Within HSE06, ZrTiN2I2 (space group #25) is found to have a computed direct gap E_g,dir of 1.260 eV.
A (11-20)-oriented surface of AlBN2 (space group #156) (10.0-Å-thick slab) was studied in r2SCAN, where its computed direct gap E_g,dir equals 3.027 eV.
Within HSE06, a (10-10)-oriented surface of α-sodium disulfide (17.7-Å-thick slab) is found to have a computed direct gap E_g,dir of 2.359 eV.
A 2D slab of ordered GaSe0.5S0.5 (space group #164) (4L) was studied in HSE06@PBE, where its computed direct gap E_g,dir equals 2.251 eV.
Within HSEsol, beta-V2O5 (space group P21/m) is found to have a computed direct gap E_g,dir of 3.031 eV. In experiments on V2O5 (Pmmn), the smallest direct gap is 2.3 eV (powder, diffuse reflectance).
Within PBE, a (010)-oriented surface of MgCu2TiO4 (space group #12) (7.6-Å-thick slab) is found to have a computed direct gap E_g,dir of 0.546 eV.
Within HSE06, a (001)-oriented surface of CoSbS (cobalt antimony sulfide) (space group #198) (8.8-Å-thick slab) (remark: doubtful: the step to a band edge, which was taken from another method's bands, may not hold here) is found to have a computed direct gap E_g,dir of 1.195 eV. Experiment gives CoSbS (Pbca) an optical gap of 0.62 eV (roughly, below 200 K, by extrapolating the optical absorption edge, on a single crystal).
A (11-20)-oriented surface of ordered In0.5Ga0.5P (space group #156) (4.0-Å-thick slab) was studied in PBE, where its computed direct gap E_g,dir equals 1.995 eV. In experiments on bulk In0.5Ga0.5P (alloy, F-43m), the band gap is 1.98 eV.